{"compound": "triclinic NaYbP2S6", "space_group": "P-1", "method": "rev-vdW-DF2", "formation energy from the elements [eV per atom]": -0.85}
{"compound": "orthorhombic Cu2CdSiS4", "space_group": "Pmn21", "method": "OFR2", "computed minimum direct energy gap [eV]": 1.18, "measured": "band gap 2.52 eV (powder, UV/Vis/NIR diffuse reflectance)"}
{"compound": "monoclinic CuHg(SeO3)2", "space_group": "P21/c", "method": "PBE0", "computed band gap E_g [eV]": 4.62}
{"compound": "monoclinic Bi3FeMo2O12", "method": "PBE0", "a [Å]": 16.941, "unit cell dimension b [Å]": 11.747, "unit-cell edge length c [Å]": 5.283, "crystallographic angle β [degrees]": 107.36}
{"compound": "trigonal TlAgSe2", "space_group": "P-31m", "method": "revPBE+D3", "remark": "D3 may have made this false", "formation energy from the elements [eV per atom]": 0.20}
{"compound": "rock-salt PbTe", "space_group": "Fm-3m", "method": "SCAN", "computed band gap E_g [eV]": 0.91, "measured": "band gap 0.31 eV (rock salt, 300 K)"}
{"compound": "pyrophanite (MnTiO3)", "space_group": "R-3", "method": "HSEsol", "remark": "without LO-TO splitting", "highest Γ-point phonon frequency [1/cm]": 708, "measured": "highest zone-centre phonon 684 cm⁻¹ (ilmenite, ceramic, 300 K, Raman spectroscopy)"}
{"compound": "half-Heusler ZrNiSn", "space_group": "F-43m", "method": "rVV10", "formation energy from the elements [eV per atom]": -0.64}
{"compound": "TmZn", "space_group": "Pm-3m", "method": "HSEsol", "isotropic modulus of rigidity [GPa]": 43.7, "isotropic Young's modulus [GPa]": 109, "isotropic Poisson ratio ν": 0.248, "C11 [GPa]": 108, "C12 [GPa]": 54.4, "C13 [GPa]": 54.4, "measured": "shear modulus 38.1 GPa (single crystal, 300 K, Hill average of measured single-crystal elastic constants), Young's modulus 97 GPa (single crystal, 300 K, Hill average of measured single-crystal elastic constants), Poisson's ratio 0.27 (single crystal, 300 K, Hill average of measured single-crystal elastic constants), C11 103 GPa (300 K), C12 55.2 GPa (at 300 K)"}
{"compound": "1T-SnSe2", "space_group": "P-3m1", "method": "BEEF-vdW", "volume [A^3/atom]": 29.7, "measured": "volume 25.64 Å³/atom (diffraction)"}
{"compound": "hexagonal ZrCl3", "space_group": "P63/mcm", "method": "optB88-vdW", "computed band gap E_g [eV]": 0.00}
{"compound": "monoclinic Tl2Hg3S4", "space_group": "C2/c", "method": "r²SCAN0", "a [Å]": 11.789, "unit cell dimension b [Å]": 6.706, "unit-cell edge length c [Å]": 13.378, "crystallographic angle β [degrees]": 113.56}
{"compound": "Y3Ga5O12", "space_group": "Ia-3d", "method": "r²SCAN+rVV10", "isotropic modulus of rigidity [GPa]": 90.7, "isotropic Young's modulus [GPa]": 233, "isotropic Poisson ratio ν": 0.285, "C11 [GPa]": 294, "C12 [GPa]": 123, "C13 [GPa]": 123, "measured": "shear modulus 92 GPa (garnet, single crystal, average from measured elastic constants, Brillouin scattering), Young's modulus 235 GPa (garnet, single crystal, average from measured elastic constants, Brillouin scattering), Poisson's ratio 0.28 (garnet, single crystal, average from measured elastic constants, Brillouin scattering), C11 290.3 GPa (ultrasonic velocities), C12 116 GPa (single crystal)"}
{"compound": "zircon-type YAsO4", "space_group": "I41/amd", "method": "HSE06", "computed minimum direct energy gap [eV]": 6.28}
{"compound": "BaV2O6·H2O", "space_group": "P212121", "method": "HSE06+D3", "C33 [GPa]": 36.8, "C44 [GPa]": 16.5, "C66 [GPa]": 28.8}
{"compound": "Ba3Cr2O8", "space_group": "R-3m", "method": "HSE06+D3", "a [Å]": 5.687, "unit-cell edge length c [Å]": 21.141, "measured": "a = 5.745, c = 21.388 Å (296 K, diffraction)"}